Simulation summary

Compound; Symmetry; System; Method; Result; experimental value
rhombohedral scandium indium gallium oxide (ScInGa2O6); R3, No. 146; -; SevenNet-l3i5 (machine-learned potential); cell volume per atom 11.3 Å^3/atom; -
trigonal hafnium telluride (HfTe2); P-3m1, No. 164; -; PBE+D3(BJ); wavenumber of the lowest-lying optical phonon at the Brillouin zone centre (negative if imaginary) 102.9 1/cm; -
CoNiSi4; P4/mmm; +0.75% uniaxial strain along [001]; AM05; cell volume per atom 12.6 Å^3/atom; -
rhombohedral AlBiO3; -; (0001) plane strained biaxially by -1.5%; HSE06@PBE; calculated minimum direct band gap 4.036 eV; -
tetragonal tungsten chromium oxide (W3CrO12); P4/mmm, No. 123; -; LAK; N(E) within ~0.4 eV of E_F 0.276 states/eV per atom; -
β′-AgZn; Pm-3m; -1% uniaxial strain along [111]; PBEsol; cell volume per atom 15.1 Å^3/atom; unstrained AgZn (Pm-3m): volume 15.72 Å³/atom (diffraction)
rhombohedral Mg4Se3Te; R3m, No. 160; -; PBE; m_e* 0.19 m_e; -
NbMoS3Se; P3m1; +3.6% biaxial strain in the (0001) plane; BLYP; N(E) within ~0.2 eV of E_F 0.505 states/eV per atom; -